the RPA on formation and cohesion (on r2SCAN's orbitals) predicts that ZnAl2Se4 in I-4 has a RPA formation energy of -1.06 eV atom⁻¹ and an atomisation energy per atom within the random phase approximation (RPA) of 3.50 eV atom⁻¹. the RPA on formation and cohesion (on r2SCAN's orbitals) predicts that TiW2CoB3 in Cmcm (remark: from hcp Ti and ferromagnetic hcp Co) has a RPA formation energy of -0.58 eV atom⁻¹. the RPA on formation and cohesion (on r2SCAN's orbitals) gives rhombohedral BaCeO3 in R-3c a RPA formation energy of -3.40 eV atom⁻¹. When BaCeO3 (Pnma) is measured, the formation enthalpy is -1690 kJ/mol (298.15 K, solution calorimetry in HCl + KI). the RPA on formation and cohesion (on r2SCAN's orbitals) predicts that monoclinic digallium trisulfide has a RPA formation energy of -0.85 eV atom⁻¹ and an atomisation energy per atom within the random phase approximation (RPA) of 3.58 eV atom⁻¹. Measurements on Ga2S3 (Cc) find a formation enthalpy of -516.3 kJ/mol (298 K) and a cohesive energy of 3.92 eV per atom (heats of formation). the RPA on formation and cohesion (on r2SCAN's orbitals) predicts that orthorhombic Ir1 Re1 in Pmma has a RPA formation energy of -0.32 eV atom⁻¹ and an atomisation energy per atom within the random phase approximation (RPA) of 7.88 eV atom⁻¹. the RPA on formation and cohesion (on r2SCAN's orbitals) predicts that orthorhombic Nb2 Si1 Sn2 Zr3 in Ima2 (remark: from hcp Zr and white Sn) has a RPA formation energy of -0.62 eV atom⁻¹. the RPA on formation and cohesion (on r2SCAN's orbitals) predicts that trigonal Cr1 N3 Sc2 in P-3m1 has a RPA formation energy of -1.62 eV atom⁻¹ and an atomisation energy per atom within the random phase approximation (RPA) of 5.92 eV atom⁻¹. the RPA on formation and cohesion (on r2SCAN's orbitals) predicts that orthorhombic Pt1 Si4 Zr4 in Amm2 (remark: from hcp Zr) has a RPA formation energy of -0.99 eV atom⁻¹. the RPA on formation and cohesion (on r2SCAN's orbitals) gives YB4 in P4/mbm a RPA formation energy of -0.63 eV atom⁻¹ and an atomisation energy per atom within the random phase approximation (RPA) of 5.96 eV atom⁻¹. Experiment gives it a formation enthalpy of -261.7 kJ/mol (UB4 type, 298 K, reaction calorimetry with Pt). the RPA on formation and cohesion (on r2SCAN's orbitals) gives monoclinic Br1 C1 La1 in C2/m a RPA formation energy of -1.24 eV atom⁻¹. the RPA on formation and cohesion (on r2SCAN's orbitals) predicts that monoclinic Al1 As1 F8 in C2/m (remark: from grey As) has a RPA formation energy of -2.81 eV atom⁻¹. the RPA on formation and cohesion (on r2SCAN's orbitals) predicts that YCuTeS in P3m1 has a RPA formation energy of -1.36 eV atom⁻¹ and an atomisation energy per atom within the random phase approximation (RPA) of 4.48 eV atom⁻¹. the RPA on formation and cohesion (on r2SCAN's orbitals) predicts that monoclinic Ge1 Pt1 Y2 in P21/m has a RPA formation energy of -1.17 eV atom⁻¹ and an atomisation energy per atom within the random phase approximation (RPA) of 5.67 eV atom⁻¹. the RPA on formation and cohesion (on r2SCAN's orbitals) gives tetragonal Al2 Fe1 Rh1 in P4/mmm a RPA formation energy of -0.64 eV atom⁻¹ and an atomisation energy per atom within the random phase approximation (RPA) of 4.72 eV atom⁻¹. the RPA on formation and cohesion (on r2SCAN's orbitals) gives orthorhombic H6 Sc1 Y2 in Immm a RPA formation energy of -0.72 eV atom⁻¹ and an atomisation energy per atom within the random phase approximation (RPA) of 3.66 eV atom⁻¹. the RPA on formation and cohesion (on r2SCAN's orbitals) predicts that hexagonal Re1 Si1 Zr1 in P-62m (remark: from hcp Zr) has a RPA formation energy of -0.78 eV atom⁻¹. the RPA on formation and cohesion (on r2SCAN's orbitals) gives C15 LaNi2 in Fd-3m a RPA formation energy of -0.21 eV atom⁻¹. In experiments on LaNi2 (phase not stated), the formation enthalpy is -59.9 kJ/mol. the RPA on formation and cohesion (on r2SCAN's orbitals) predicts that orthorhombic Ca1 Na1 O4 V1 in Cmcm has a RPA formation energy of -2.76 eV atom⁻¹. the RPA on formation and cohesion (on r2SCAN's orbitals) predicts that trigonal H7 Hf1 Y2 in P-3m1 has a RPA formation energy of -0.59 eV atom⁻¹ and an atomisation energy per atom within the random phase approximation (RPA) of 3.70 eV atom⁻¹. the RPA on formation and cohesion (on r2SCAN's orbitals) predicts that monoclinic lanthanum metaborate in C2/c has a RPA formation energy of -2.99 eV atom⁻¹. the RPA on formation and cohesion (on r2SCAN's orbitals) gives Ba2Sn2Te in R-3m (remark: from white Sn) a RPA formation energy of -1.25 eV atom⁻¹. the RPA on formation and cohesion (on r2SCAN's orbitals) predicts that hexagonal caesium acetylide in P-62m has a RPA formation energy of 0.09 eV atom⁻¹. the RPA on formation and cohesion (on r2SCAN's orbitals) gives triclinic B49 C7 Tm3 in P1 a RPA formation energy of -0.27 eV atom⁻¹. the RPA on formation and cohesion (on r2SCAN's orbitals) predicts that hexagonal Ag1 Ba1 Bi1 in P63/mmc has a RPA formation energy of -0.78 eV atom⁻¹ and an atomisation energy per atom within the random phase approximation (RPA) of 3.13 eV atom⁻¹. the RPA on formation and cohesion (on r2SCAN's orbitals) predicts that B2 ScPt has a RPA formation energy of -1.26 eV atom⁻¹ and an atomisation energy per atom within the random phase approximation (RPA) of 6.02 eV atom⁻¹. Measurements on ScPt (Pm-3m) find a formation enthalpy of -209.6 kJ/mol, or -1.086 eV/atom. the RPA on formation and cohesion (on r2SCAN's orbitals) gives D03 Ta3W in Fm-3m a RPA formation energy of -0.05 eV atom⁻¹ and an atomisation energy per atom within the random phase approximation (RPA) of 8.21 eV atom⁻¹. the RPA on formation and cohesion (on r2SCAN's orbitals) predicts that Sc2ZrNi3Si3 in P-6m2 (remark: from hcp Zr) has a RPA formation energy of -0.80 eV atom⁻¹. the RPA on formation and cohesion (on r2SCAN's orbitals) gives nitratine (nitrate of soda) a RPA formation energy of -0.93 eV atom⁻¹ and an atomisation energy per atom within the random phase approximation (RPA) of 3.56 eV atom⁻¹. Experimentally, it has a formation enthalpy of -466.68 kJ/mol (298 K) and a cohesive energy of 1795.4 kJ/mol (enthalpy of atomisation at 298.15 K). the RPA on formation and cohesion (on r2SCAN's orbitals) predicts that monoclinic Al1 Ga1 S3 in Cc has a RPA formation energy of -1.09 eV atom⁻¹ and an atomisation energy per atom within the random phase approximation (RPA) of 3.92 eV atom⁻¹. the RPA on formation and cohesion (on r2SCAN's orbitals) predicts that monoclinic B2 C6 Mg1 in P21/c has a RPA formation energy of -0.09 eV atom⁻¹ and an atomisation energy per atom within the random phase approximation (RPA) of 6.22 eV atom⁻¹. the RPA on formation and cohesion (on r2SCAN's orbitals) gives Ni6AlSi in P-6m2 a RPA formation energy of -0.35 eV atom⁻¹ and an atomisation energy per atom within the random phase approximation (RPA) of 4.50 eV atom⁻¹. the RPA on formation and cohesion (on r2SCAN's orbitals) predicts that monoclinic B3 C2 Mg1 N1 in C2/c has a RPA formation energy of -0.48 eV atom⁻¹ and an atomisation energy per atom within the random phase approximation (RPA) of 5.78 eV atom⁻¹.